crystal & space group & case & method & remark & result & experiment \\
\hline
HfZrCo6B & P4mm & - & DFT (PBE) & - & atomic volume 12.1 A^3/atom & - \\
TaMoN2 & P4/mmm & on the lattice of TaNbN2 & DFT (PBEsol) & - & magnetic moment 0.00 μB per atom & - \\
hcp Au & P6_3/mmc & - & DFT (PBE) & - & frequency of the lowest Γ-point optical mode (negative values denote imaginary frequencies) 36.84 cm⁻¹ & - \\
L12 Ni3Fe & Pm-3m & -4.5% biaxial strain in the (001) plane & DFT (LDA) & - & D(E_F) 0.786 states/eV per atom; ⟨v_F⟩ 3.024 10⁵ m/s; spin polarization ratio near the Fermi energy -59.73 %; largest atomic spin magnetic moment 2.752 Bohr magnetons & unstrained Ni3Fe (Pm-3m): ordered moment = 2.97 μB (for Fe, neutron diffraction) \\
Fe2CoAl & P4/mmm & - & PET-OMat-S (machine-learned potential) & without LO-TO splitting & maximum zone-center phonon frequency (no LO-TO splitting) 355 cm⁻¹ & - \\
B2NP & R3m & - & GFN1-xTB (tight binding) & - & frequency of the lowest Γ-point optical mode (negative values denote imaginary frequencies) 281.2 cm⁻¹ & - \\
BaHI & P4/nmm & [100], [001] shear strain component = +1.12% & GW (G₀W₀@LDA) & - & theoretical energy gap 3.79 eV & - \\
AgCd2CCl & Imma & Ima2 order & PET-OMAD-S (machine-learned potential) & - & bulk modulus 83 GPa & - \\
InAgSe & P4/mmm & - & SevenNet-l3i5 (machine-learned potential) & without LO-TO splitting & maximum zone-center phonon frequency (no LO-TO splitting) 145 cm⁻¹ & - \\
cubic CaVO3 & Pm-3m & - & WC & doubtful & magnetic moment 0.00 μB per atom & - \\
cubic perovskite PbSnO3 & - & - & SCAN & - & theoretical smallest valence-to-conduction band gap at the same k-point 3.251 eV & PbSnO3 (Fd-3m): band gap = 2.8 eV (powder, UV-vis diffuse reflectance) \\
In4Ga3AlN8 & Pm & - & DFT (PBE) & - & atomic volume 13.7 A^3/atom & - \\
Hf4ZrW3C8 & Cm & +2.4% biaxial strain in the (001) plane & DFT (PBEsol) & - & atomic volume 11.8 A^3/atom & - \\
ordered In0.5Ga0.5N & Pmn2_1 & -1% [010] uniaxial strain & DFT (PBE) & - & theoretical energy gap 0.35 eV & In0.5Ga0.5N (alloy, wurtzite, P63mc): band gap = 1.75 eV (film, 295 K, optical absorption) \\
SnCd3Se2Te2 & P4mm & -0.8% [110] uniaxial strain & rev-vdW-DF2 & - & theoretical energy gap 0.00 eV & - \\
IrCo2Ni & P3m1 & - & DFT (PBE) & - & near-Fermi-level density of states (DOS, window half-width ≈ 0.2 eV) 1.280 states/eV per atom; ⟨v_F⟩ 2.561 10⁵ m/s; spin polarization ratio near the Fermi energy -19.31 %; largest atomic spin magnetic moment 1.722 Bohr magnetons & - \\
ordered AlAs0.5Sb0.5 & R3m & biaxial ε_∥ = -2%, (11-20) plane & TPSS & - & atomic volume 25.8 A^3/atom & - \\
CaAgAs & P63/mmc & - & HSEsol & - & theoretical energy gap 0.24 eV & - \\
AsSbSe3 & - & sheet & RPBE & doubtful & conduction band minimum below the vacuum level 4.73 eV & - \\
Mn2CuAuIn8 & P422 & - & DFT (PBE) & - & cell length a 6.773 Å; unit cell dimension c 5.592 Å; density ρ 8.344 g/cc; mean nearest-neighbour (NN) spacing 2.823 Å; shortest Mn–neighbor distance in the first coordination shell 2.796 Å; longest center-to-vertex distance in the Mn coordination polyhedron 2.922 Å & - \\
t-HfO2 & - & biaxial ε_∥ = -2.4%, (100) plane & PET-MAD-S 1.6 (machine-learned potential) & without LO-TO splitting & maximum zone-center phonon frequency (no LO-TO splitting) 699 cm⁻¹ & unstrained HfO2 (monoclinic, P21/c): highest zone-centre phonon = 774 cm⁻¹ (highest Raman-active mode, Raman spectroscopy) \\
Ti4InAlO2 & P-6m2 & +1.6% biaxial strain in (10-10), no Poisson relaxation & DFT (PBE) & - & mean nearest-neighbour (NN) spacing 2.344 Å; shortest In–neighbor distance in the first coordination shell 3.001 Å; longest center-to-vertex distance in the In coordination polyhedron 3.039 Å & - \\
NbZr3O8 & P-4m2 & -3% biaxial strain in the (001) plane & DFT (PBEsol) & doubtful & near-Fermi-level density of states (DOS, window half-width ≈ 0.4 eV) 0.272 states/eV per atom; strain energy per atom 38.12 meV atom⁻¹ & - \\
CuFe7C2 & P4/mmm & biaxial ε_∥ = -1%, (001) plane & DFT (LDA) & - & relative change in the (001) interplanar spacing 0.620 % & - \\
Pt3Cd3Sn2 & Pmm2 & - & DFT (PBEsol) & - & near-Fermi-level density of states (DOS, window half-width ≈ 0.2 eV) 0.374 states/eV per atom & - \\
TaVO5 & Pm & - & PET-OMAD-S (machine-learned potential) & - & atomic volume 12.4 A^3/atom & TaVO5 (Pnma): volume = 16.19 Å³/atom (diffraction) \\
NaScRu2O6 & I-42m & - & SevenNet-l3i5 (machine-learned potential) & - & frequency of the lowest Γ-point optical mode (negative values denote imaginary frequencies) -227.2 cm⁻¹ & - \\
Ba2FeNbO6 & P4/mmm & +3% [100] uniaxial strain & DFT (PBEsol) & not the ground state & near-Fermi-level density of states (DOS, window half-width ≈ 0.2 eV) 0.277 states/eV per atom; spin polarization ratio near the Fermi energy -37.05 %; largest atomic spin magnetic moment 3.327 Bohr magnetons; strain energy per atom 8.095 meV atom⁻¹; tension-positive uniaxial stress 6.554 GPa & - \\
AgCu3O2 & R-3m & at 4 GPa & DFT (PBEsol) & doubtful & static dielectric constant ε_0 11.6 & - \\
ordered In0.4Ga0.6P & R3m & under 2 GPa & PET-OMAD-S (machine-learned potential) & - & frequency of the lowest Γ-point optical mode (negative values denote imaginary frequencies) 40.21 cm⁻¹ & - \\
BaSrTi2O6 & Imm2 & - & rSCAN & doubtful: it includes the strain energy of another functional's geometry & formation enthalpy -3.40 eV/atom & - \\
TaW2MoS8 & Pmm2 & -3% uniaxial strain along [100], other dimensions held & rev-vdW-DF2 & - & near-Fermi-level density of states (DOS, window half-width ≈ 0.4 eV) 0.284 states/eV per atom; strain energy per atom 12.81 meV atom⁻¹; tension-positive uniaxial stress -7.541 GPa & - \\